Ag₂AlInTe₄ (I-4, No. 82)
functional: optB88-vdW
volume per atom: 33.7 Å^3/atom

ScAl2N3 (I-4m2), -1% uniaxial strain along [110]
functional: SevenNet-0 (machine-learned potential)
volume per atom: 11.9 Å^3/atom

HfMoSi (P3m1, No. 156)
functional: PBE
volume per atom: 18.0 Å^3/atom

phi-AgIn₂ (I4/mcm, No. 140), under 2 GPa pressure
functional: PBE
volume per atom: 22.9 Å^3/atom
measured: AgIn2 (I4/mcm) at ambient pressure: volume = 22.17 Å³/atom (diffraction)

IrPtSi₂ (P4/mmm, No. 123)
functional: RPBE
volume per atom: 14.2 Å^3/atom

GaN, under 8 GPa pressure
functional: PBEsol+D3(BJ)
volume per atom: 11.3 Å^3/atom
measured: GaN (P63mc) at ambient pressure: volume = 11.52 Å³/atom (diffraction)

cuprite (Cu₂O), under 5 GPa pressure
functional: PBEsol
volume per atom: 12.2 Å^3/atom
measured: Cu2O (Pn-3m) at ambient pressure: volume = 12.96 Å³/atom (diffraction)

CdTe, (001) in-plane biaxial strain of +2.4%
functional: Stillinger-Weber (force field)
volume per atom: 35.3 Å^3/atom
measured: unstrained CdTe (F-43m): volume = 34.01 Å³/atom (diffraction)

Ge₂Ru (I4/mmm, No. 139)
functional: MACE-MPA-0 (machine-learned potential)
volume per atom: 15.3 Å^3/atom

Be (P6₃/mmc, No. 194), (10-10) in-plane biaxial strain of -0.75%
functional: PBEsol
volume per atom: 7.7 Å^3/atom
measured: unstrained Be (P63/mmc): volume = 8.11 Å³/atom (diffraction)

L12 LaPd₃ (Pm-3m, No. 221)
functional: PBEsol
volume per atom: 17.9 Å^3/atom
measured: volume = 18.98 Å³/atom (diffraction)

w-AsB
functional: GFN1-xTB (tight binding)
volume per atom: 13.1 Å^3/atom
measured: AsB (F-43m): volume = 13.63 Å³/atom (diffraction)